Calculated properties

Within r²SCAN, chromium gallium carbide (Cr2GaC) [#194] is found to have a theoretical density of 6.50 g/cm^3, an energy above the lowest-energy combination of other phases of -36 meV atom⁻¹, a cohesive energy (E_coh) of 4.46 eV per atom and a N(E_F) of 0.37 per eV per atom. When it is measured, the density is 6.81 g/cm³ (theoretical density from lattice parameters).
Ba2MnTe3 [#62] was studied in r²SCAN, where its mean atomic volume equals 37.2 Å^3/atom. In experiments on Ba2MnTe3 (Pnma), the volume is 36.36 Å³/atom (diffraction).